Simulation summary

Crystal  Symmetry  System  Theory  Remark  Result  measured
hcp Mg  P63/mmc  -  rVV10  -  elastic constant C33 67.8 GPa; elastic constant C44 17.6 GPa; elastic constant C66 16.5 GPa  C33 61 GPa (hexagonal, single crystal, 293 K, isothermal), C44 16.4 GPa (hcp, single crystal, 300 K), C66 17 GPa (single crystal)
lithium fluoride  Fm-3m  -  revPBE  -  TO phonon at Γ 234 cm⁻¹  zone-centre TO phonon 308 cm⁻¹ (table mostly at 300 K)
rutile-type chromium(IV) oxide  -  -  optB86b-vdW  -  longitudinal speed of sound 9.01 km/s; transverse speed of sound 4.83 km/s; Debye temperature 743 K  -
orthorhombic cobalt monophosphide  -  -  r²SCAN+rVV10  -  bulk modulus 205 GPa  -
Ca2CuO3  Immm  -  MS2  -  lattice constant a 3.251 Å; lattice constant b 3.782 Å; lattice constant c 12.127 Å  a = 3.259, b = 3.779, c = 12.239 Å (diffraction, on the paper's own axes)
SnSr₂S₃F₂  Pnma  on the r2SCAN structure  mBJ  -  calculated least direct gap 3.13 eV  -
strontium metagermanate  Pm-3m  -  AM05  -  lattice constant a 3.806 Å  -
orthorhombic GeS  Pnma  -  r²SCAN0  -  electronic permittivity 7.99  electronic permittivity 14.8 (along c)
full-Heusler SnVFe₂  -  -  HSE06, corrected for spin-orbit coupling  -  formation energy 0.1 eV/atom  -
L12 AlZr₃  -  -  AM05  -  lattice constant a 4.330 Å  a = 4.372 Å (Cu3Au type)
bytízite (Cu₃SbSe₃)  -  -  PBE0  -  calculated least direct gap 2.39 eV  -
Nb₂Rb₃AsSe₁₁  Cc  -  HSE06+D3  -  calculated band gap 1.9 eV  -
chalcopyrite cadmium silicon diarsenide  -  on the r2SCAN structure  HLE17  -  calculated band gap 0.8 eV  band gap 1.55 eV (chalcopyrite)
CsCl-type rhodium aluminide  -  -  r²SCAN0  -  volume 13 Å³/atom  -
spinel cadmium selenochromite  Fd-3m  -  revPBE+D3  D3 may have made this false; of the electrons alone, at long wavelengths  refractive index 3.50; birefringence 0.000  refractive index 3.02 (spinel, 298 K)
TiNiSb  F-43m  -  B3LYP  -  spin moment of Ti 0.78 μB  -